Computed values

PET-MAD-S 1.6 (machine-learned potential) predicts that Nb2Co3Al3 [P4mm] (+1.5% uniaxial strain along [110]) has a mean atomic volume of 13.7 Å^3/atom.
DFT-HSE06 gives Mg4SSe3 [Pmm2] a mean atomic volume of 25.4 Å^3/atom.
GFN1-xTB (tight binding) predicts that hexagonal-diamond Ge [P63/mmc] (+1.5% biaxial strain in the (11-20) plane) has a mean atomic volume of 24.8 Å^3/atom. Experiment gives unstrained Ge (Fd-3m) a volume of 22.63 Å³/atom (298 K, diffraction).
rev-vdW-DF2 gives WVSTe$_{3}$ [P3m1, No. 156] (AFM stacking of FM (0001) layers) a mean atomic volume of 23.2 Å^3/atom.
DFT-PBEsol gives Sr$_{2}$UZnO$_{6}$ [Fm$\bar{3}$m, No. 225] a mean atomic volume of 13.8 Å^3/atom.
r²SCAN+rVV10 gives SnZnS2 [P63mc] a mean atomic volume of 24.6 Å^3/atom.
DFT-r2SCAN gives Y$_{3}$Cu$_{3}$AlIn$_{2}$ [Amm2, No. 38] (Amm2 ordering, 33% unlike pairs) a mean atomic volume of 20.3 Å^3/atom.
MACE-MPA-0 (machine-learned potential) gives cadmium pyroarsenate [P$\bar{1}$, No. 2] a mean atomic volume of 14.5 Å^3/atom. As measured, Cd2As2O7 (C2/m) has a volume of 13.55 Å³/atom (293 K, diffraction).
DFT-r2SCAN predicts that ZrTiV3Ni [R3m] has a mean atomic volume of 15.0 Å^3/atom.
rVV10 gives SbAsTe$_{3}$ [C2/m, No. 12] a mean atomic volume of 32.0 Å^3/atom.
MACE-MPA-0 (machine-learned potential) gives Pt6CuSb [P4/mmm] (P4/mmm order with 67% unlike pairs) a mean atomic volume of 15.8 Å^3/atom.
DFT-r2SCAN predicts that Ti8Al4CN3 [P-3m1] (-1% uniaxial strain along [1-100]) has a mean atomic volume of 13.2 Å^3/atom.
DFT (LDA) gives TiFeCoIn [F$\bar{4}$3m, No. 216] a mean atomic volume of 12.9 Å^3/atom.
SevenNet-l3i5 (machine-learned potential) predicts that Ge$_{5}$SSe$_{3}$Te [R3m, No. 160] (R3m ordering, 7% unlike pairs) has a mean atomic volume of 24.5 Å^3/atom.
DFT-r2SCAN predicts that Ag7Pt [C2/m] has a mean atomic volume of 16.9 Å^3/atom.
DFT-r2SCAN gives HfZr$_{3}$Mo$_{2}$Ge$_{4}$ [Amm2, No. 38] a mean atomic volume of 17.7 Å^3/atom.
DFT-PBEsol predicts that WPd3 [P4/mmm] has a mean atomic volume of 14.7 Å^3/atom.
SevenNet-0 (machine-learned potential) predicts that Li$_{2}$BaPH [Cmcm, No. 63] has a mean atomic volume of 18.5 Å^3/atom.
DFT-r2SCAN predicts that RbRaF6 [Pm-3] has a mean atomic volume of 17.5 Å^3/atom.
DFT-PBEsol predicts that ZrNbZn$_{6}$ [Cmmm, No. 65] (Cmmm ordering) has a mean atomic volume of 15.3 Å^3/atom.
PET-OMat-S (machine-learned potential) gives V$_{3}$WGe$_{8}$ [Immm, No. 71] a mean atomic volume of 15.1 Å^3/atom.
DFT-r2SCAN predicts that CuRhSnSe4 [Imma] has a mean atomic volume of 21.8 Å^3/atom.
DFT-r2SCAN predicts that Mn$_{3}$Cu$_{2}$Ag$_{3}$ [Immm, No. 71] has a mean atomic volume of 15.3 Å^3/atom.
DFT (LDA) gives TiPdNiGa [F-43m] a mean atomic volume of 13.2 Å^3/atom.